* InCu2F6 in Pnnm, #58: r²SCAN (remark: without LO-TO splitting) highest zone-center phonon 506 cm⁻¹
* WBaO4 in I41/amd, #141: r²SCAN (remark: without LO-TO splitting) highest zone-center phonon 957 cm⁻¹; vs measured: WBaO4 (scheelite, I41/a): highest zone-centre phonon 926 cm⁻¹ (single crystal, 300 K, Raman scattering)
* ZnBa2GeO in P21/m, #11: r2SCAN+rVV10 (remark: without LO-TO splitting) highest zone-center phonon 393 cm⁻¹
* SnV3 in Pm-3n, #223: r²SCAN (remark: without LO-TO splitting) highest zone-center phonon 254 cm⁻¹
* Bi2MgTe4 in R-3m: r2SCAN+rVV10 (remark: without LO-TO splitting) highest zone-center phonon 215 cm⁻¹
* α-PtO2 in P-3m1, #164: r2SCAN+rVV10 (remark: without LO-TO splitting) highest zone-center phonon 578 cm⁻¹; vs measured: highest zone-centre phonon 560 cm⁻¹ (α, Eg, highest of Raman-active modes only, Raman scattering)
* AlGaMgSe4 in I-4, #82: r2SCAN+rVV10 (remark: without LO-TO splitting) highest zone-center phonon 369 cm⁻¹
* GaLuO3 in P63cm, #185: r²SCAN (remark: without LO-TO splitting) highest zone-center phonon 721 cm⁻¹